Simulation summary

With HSE06, we obtain for BiBaSbO<sub>6</sub> [P312, no. 149] (with the lattice vectors of BaBiAsO<sub>6</sub>) a theoretical direct band gap of 3.987 eV. With OFR2, we obtain for Ta2Mo2CN3 [Pmm2] a DOS within ~0.2 eV of E<sub>F</sub> of 0.348 states/eV per atom. With HSE06, we obtain for Zr2CN [P4mm] (remark: doubtful: it includes the strain energy of another functional's geometry) a heat of formation of -1.48 eV per atom. Calculations on Ga5AlPAs5 [P3m1] with r2SCAN (remark: doubtful) yield a c-axis lattice thermal conductivity at 300 K of 24.88 W/m·K. With r2SCAN, we obtain for Au<sub>3</sub>Ca<sub>2</sub>Sr [P4/mmm, no. 123] a phonon-limited basal-plane resistivity at 300 K of 12.46 micro-ohm cm, a phonon contribution to the c-axis resistivity at 300 K of 15.92 micro-ohm cm, an electron-phonon coupling parameter of 0.376 and an electron mean free path (EMFP) at 300 K of 8.518 nm. Calculations on chalcopyrite GaCuS<sub>2</sub> with HSE06 yield a lattice constant a of 5.365 Å, a cell length c of 10.53 Å, a density ρ of 4.324 g/cm³, a mean nearest-neighbor separation of 2.301 Å and an average nearest-neighbor distance around Ga (CN = 4) of 2.293 Å. Experiment gives it a = 5.347, c = 10.474 Å (chalcopyrite, 298 K) and a density of 4.35 g/cm³ (gallite, calculated from X-ray cell). Calculations on AuKO [I4/mmm, no. 139] with HSE06 yield a heat of formation of -0.83 eV per atom. With HSE06, we obtain for Mg2Cd2S3Se [R3m] a softest optical mode frequency at q = 0 (negative if unstable) of 33.47 cm^-1. Calculations on Al<sub>3</sub>Sc<sub>3</sub>N<sub>2</sub>O<sub>6</sub> [C2/m, no. 12] with MACE-MPA-0 (machine-learned potential) yield a heat of formation of -2.77 eV per atom. Calculations on Be<sub>4</sub>Te<sub>3</sub>Se [Amm2, no. 38] with r2SCAN (remark: without LO-TO splitting) yield a top zone-centre optical mode of 521 cm^-1. Calculations on ScIn3AlN5 [R3m] with HSE06 (remark: without LO-TO splitting) yield a top zone-centre optical mode of 755 cm^-1. Calculations on hcp Cd [P6<sub>3</sub>/mmc, no. 194] with PET-MAD-S 1.6 (machine-learned potential) (remark: doubtful: it relaxed to a cell whose proportions differ from the given one's by over 8%) yield a V/N of 22.3 Å³/atom. When it is measured, the volume is 21.59 Å³/atom (diffraction). With LDA, we obtain for CoCaKH<sub>6</sub> [F-43m, no. 216] a modulus of rigidity (Hill average) of 23.31 GPa, a Hill Young's modulus E<sub>H</sub> of 59.76 GPa, a C<sub>11</sub> of 82.67 GPa, a C<sub>12</sub> of 27.15 GPa and a C<sub>44</sub> of 20.74 GPa. Calculations on NiWF6 [R-3] with PBEsol yield a magnetization M of 0.00 μ_B/atom. Calculations on Mg<sub>2</sub>STe [P3m1, no. 156] (-2% uniaxial deformation along [0001]) with sX-LDA yield a theoretical direct band gap of 2.097 eV, an energy relative to the unstrained structure of 1.892 meV/atom and a stress along the uniaxial loading direction (positive for tension) of -1.120 GPa. Calculations on IrTiGe [P-6m2, no. 187] with HSE06 (remark: without LO-TO splitting) yield a top zone-centre optical mode of 267 cm^-1.